{"compound": "PbSi", "space_group": "#119", "method": "DFT-PBEsol", "average volume per atom [Å³/atom]": 23.4}
{"compound": "ZrBeSi", "space_group": "#194", "system": "+1.5% biaxial strain in the (10-10) plane", "method": "CHGNet 0.3.0 (machine-learned potential)", "average volume per atom [Å³/atom]": 15.1}
{"compound": "AuGa2", "space_group": "#140", "observed": "AuGa2 (Fm-3m): volume = 18.57 Å³/atom (diffraction)", "method": "DFT-PBEsol", "average volume per atom [Å³/atom]": 17.6}
{"compound": "Sr2CuO2I2", "space_group": "I4/mmm", "system": "-0.8% uniaxial strain along [110]", "method": "DFT (LDA)", "average volume per atom [Å³/atom]": 21.5}
{"compound": "Li4CaCdSn2", "space_group": "#166", "method": "DFT-PBEsol", "average volume per atom [Å³/atom]": 19.6}
{"compound": "cupric chromite (CuCr2O4)", "space_group": "#227", "observed": "CuCr2O4 (I41/amd): volume = 10.10 Å³/atom (293 K, diffraction)", "method": "SevenNet-0 (machine-learned potential)", "average volume per atom [Å³/atom]": 10.8}
{"compound": "Na2LaYO4", "space_group": "#12", "system": "-3% uniaxial strain along [100]", "method": "DFT-PBEsol", "average volume per atom [Å³/atom]": 14.6}
{"compound": "ruthenium tetraoxide (RuO4)", "space_group": "#15", "system": "-0.8% uniaxial strain along [001]", "method": "rev-vdW-DF2", "average volume per atom [Å³/atom]": 15.2}